Computed values

formula; space group; case; theory; remark; largest atomic spin magnetic moment [Bohr magnetons]; observed
cobalt blue (CoAl₂O₄); -; -; r2SCAN+rVV10; -; 2.633; ordered moment 2.4 μB (spinel, powder, for Co, 1.6 K, zero-field 59Co NMR with measured hyperfine coupling)
CsVAs2Te7; C2; -; AM05; -; 2.076; -
Gd1 P2 Pd2; I4/mmm; -; PBE+U; -; 6.887; -
F3 H6 P3 Y2; P321; neutral V_H, 42-atom host supercell; DFT-PBE; doubtful; 0.079; -
Hf1 O8 Si2 Zr1; I4̄m2; Nb_Hf, 1 out of 4; DFT-PBE; doubtful; 0.545; -
C1 S1 Tl2 V1; P6̄m2; (112̄0) facet, film thickness 3.4 Å; DFT (LDA); doubtful; 1.004; -
VNbO4; Imm2; (100) surface, 3.9 Å film; HSE06+D3(BJ); -; 1.317; -
Ni2O3; R-3c; (0001) surface, 8.8 Å film; DFT-r2SCAN; -; 1.459; -